BeCd2Te3 [P3m1], +1.2% biaxial strain in the (0001) plane / mBEEF / average volume per atom 31.4 Å3/atom
MnZrO3 [R-3] / r²SCAN / average volume per atom 12.2 Å3/atom
BeCdSi2As4 [I-4] / HSE / average volume per atom 21.3 Å3/atom
Au6ZnCu2 [P-1] / GGA-PBEsol / average volume per atom 15.4 Å3/atom
La2AuGe [Amm2] / PET-OMat-S (machine-learned potential) / average volume per atom 28.0 Å3/atom
GaAl3N4 [R3m], at 8 GPa / PET-OMAD-S (machine-learned potential) / average volume per atom 10.3 Å3/atom
AlPSe3 [C2/m] / MACE-MPA-0+D3(BJ) (machine-learned potential) / average volume per atom 25.5 Å3/atom
Ba4PbO5 [I4], +3% biaxial strain in the (001) plane / r²SCAN / average volume per atom 21.4 Å3/atom
RbIrS2 [P-3m1] / MS1 / average volume per atom 21.5 Å3/atom
Ti4AgC2Sb [P-6m2] / vdW-DF2 / average volume per atom 15.7 Å3/atom
Cs2TeCl4Br2 [I4/mmm] / r²SCAN / average volume per atom 34.5 Å3/atom
HfSiO4 [I41/amd] / LDA / average volume per atom 10.6 Å3/atom; vs experiment: volume = 10.73 Å³/atom (diffraction)
B2CS [I-42d] / GGA-PBEsol / average volume per atom 8.7 Å3/atom
Ag2TiS3 [Cmc21] / r²SCAN / average volume per atom 22.5 Å3/atom
Sr4Ga6O12Te [I-43m] / GGA-PBEsol / average volume per atom 19.2 Å3/atom
PbSnSeTe [R-3m] / rev-vdW-DF2 / average volume per atom 31.9 Å3/atom
A15 Ta3Au, uniaxially strained by +1% along [001] / HSE12s / average volume per atom 17.8 Å3/atom; vs experiment: unstrained Ta3Au (Pm-3n): volume = 17.78 Å³/atom (diffraction)
InB3P3As [P3m1] / r²SCAN / average volume per atom 15.6 Å3/atom
ScRh2Ag [P4/mmm] / r²SCAN+rVV10 / average volume per atom 15.5 Å3/atom
Ge5Si3 [Cm], biaxial ε∥ = -2%, (010) plane / PET-OMat-S (machine-learned potential) / average volume per atom 21.7 Å3/atom
Zn4SSe2Te [Amm2] / PET-OMAD-S (machine-learned potential) / average volume per atom 22.9 Å3/atom
GeSi4C5 [P3m1] / GGA-PBEsol / average volume per atom 10.6 Å3/atom
Mg2Si [Fm-3m], +2% biaxial strain in the (110) plane / SevenNet-0+D3(BJ) (machine-learned potential) / average volume per atom 21.1 Å3/atom; vs experiment: unstrained Mg2Si (Fm-3m): volume = 21.22 Å³/atom (diffraction)
Zr4Fe4AlGa [C2/m] / HISS / average volume per atom 15.8 Å3/atom
HSe [P-1] / GGA-PBEsol / average volume per atom 17.6 Å3/atom
LaGaSeS [Pm] / r²SCAN / average volume per atom 23.9 Å3/atom
CuPd2In3 [P-3m1] / GGA-PBEsol / average volume per atom 16.9 Å3/atom
Sc2GeS [I-42d] / HSE / average volume per atom 26.6 Å3/atom
In2AlSbAs2 [P3m1] / PET-MAD-S 1.6 (machine-learned potential) / average volume per atom 28.5 Å3/atom
LaAlO3 (LAO) [Imma] / r²SCAN+rVV10 / average volume per atom 10.8 Å3/atom; vs experiment: LaAlO3 (Pm-3m): volume = 11.11 Å³/atom (diffraction)
Rb2TeO4 (rubidium tellurate) [I4/mmm] / r²SCAN / average volume per atom 16.1 Å3/atom
Nb2C [P-3m1] / CHGNet 0.3.0 (machine-learned potential) / average volume per atom 14.4 Å3/atom